[DFT (LDA)] InBN2 [No. 187]: V/N = 13.6 Å3/atom
[DFT (PBEsol)] GaP: V/N = 20.1 Å3/atom; vs observed: volume = 20.24 Å³/atom (diffraction)